Computed values

## WC-type HfS (space group P-6m2)
r²SCAN, Reuss's bound at 300 K results
Reuss bulk modulus at 300 K by r2SCAN: 154.6 GPa

## TiV2C2 (space group R-3m)
r²SCAN, Reuss's bound at 300 K results
Reuss bulk modulus at 300 K by r2SCAN: 227.3 GPa

## BiRuSe (space group P2_1/c)
r²SCAN+rVV10, Reuss's bound at 300 K results
Reuss bulk modulus at 300 K by r2SCAN: 118.8 GPa

## Sc2ZrN3 (space group Immm)
r²SCAN, Reuss's bound at 300 K results
Reuss bulk modulus at 300 K by r2SCAN: 221.9 GPa

## alpha-Ta2C (space group P-3m1)
r²SCAN, Reuss's bound at 300 K results
Reuss bulk modulus at 300 K by r2SCAN: 266.5 GPa

## SrBi2O6 (space group P-31m)
r²SCAN, Reuss's bound at 300 K results
Reuss bulk modulus at 300 K by r2SCAN: 70.7 GPa

## Zn2SiO4 phase III
r²SCAN, Reuss's bound at 300 K results
Reuss bulk modulus at 300 K by r2SCAN: 87.9 GPa

## Y3In2Ga3O12 (space group Ia-3d)
r²SCAN, Reuss's bound at 300 K results
Reuss bulk modulus at 300 K by r2SCAN: 155.5 GPa

## ZrInSn (space group Cmcm)
r²SCAN, Reuss's bound at 300 K results
Reuss bulk modulus at 300 K by r2SCAN: 84.2 GPa

## Sc3RhO (space group Cmcm)
r²SCAN, Reuss's bound at 300 K results
Reuss bulk modulus at 300 K by r2SCAN: 117.3 GPa

## CrB-type MoB
r²SCAN, Reuss's bound at 300 K results
Reuss bulk modulus at 300 K by r2SCAN: 312.2 GPa
experimental value: MoB (I41/amd): bulk modulus 311 GPa (powder, angle-dispersive X-ray diffraction in a diamond anvil cell)

## pyrophanite (MnTiO3) (space group R-3)
r²SCAN, Reuss's bound at 300 K results
Reuss bulk modulus at 300 K by r2SCAN: 167.4 GPa
experimental value: bulk modulus 170 GPa

## CuNiV4O12 (space group C2)
r²SCAN, Reuss's bound at 300 K results
Reuss bulk modulus at 300 K by r2SCAN: 71.4 GPa

## corundum-type Mg4Ta2O9
r²SCAN, Reuss's bound at 300 K results
Reuss bulk modulus at 300 K by r2SCAN: 155.4 GPa

## YZr3N4 (space group C2/m)
r²SCAN, Reuss's bound at 300 K results
Reuss bulk modulus at 300 K by r2SCAN: 228.1 GPa

## ZrNbC2 (space group R-3m)
r²SCAN, Reuss's bound at 300 K results
Reuss bulk modulus at 300 K by r2SCAN: 262.2 GPa

## FeSi4P4 (space group P1)
r²SCAN, Reuss's bound at 300 K results
Reuss bulk modulus at 300 K by r2SCAN: 116.0 GPa

## PtSnS (space group Pca2_1)
r²SCAN, Reuss's bound at 300 K results
Reuss bulk modulus at 300 K by r2SCAN: 121.3 GPa

## wolframite-type InNbO4
r²SCAN, Reuss's bound at 300 K results
Reuss bulk modulus at 300 K by r2SCAN: 177.4 GPa
experimental value: bulk modulus 179 GPa (wolframite)

## SrRuO4 (space group I41/a)
r²SCAN, Reuss's bound at 300 K results
Reuss bulk modulus at 300 K by r2SCAN: 69.1 GPa

## double perovskite Sr2InTaO6
r²SCAN, Reuss's bound at 300 K results
Reuss bulk modulus at 300 K by r2SCAN: 154.9 GPa

## YB4 (space group P4/mbm)
r²SCAN, Reuss's bound at 300 K results
Reuss bulk modulus at 300 K by r2SCAN: 175.7 GPa
experimental value: bulk modulus 185 GPa (powder, high-pressure X-ray diffraction)

## Pr2Zr2O7 (space group Fd-3m)
r²SCAN, Reuss's bound at 300 K results
Reuss bulk modulus at 300 K by r2SCAN: 166.2 GPa

## Rh3SnB (space group P4/mbm)
r²SCAN, Reuss's bound at 300 K results
Reuss bulk modulus at 300 K by r2SCAN: 206.3 GPa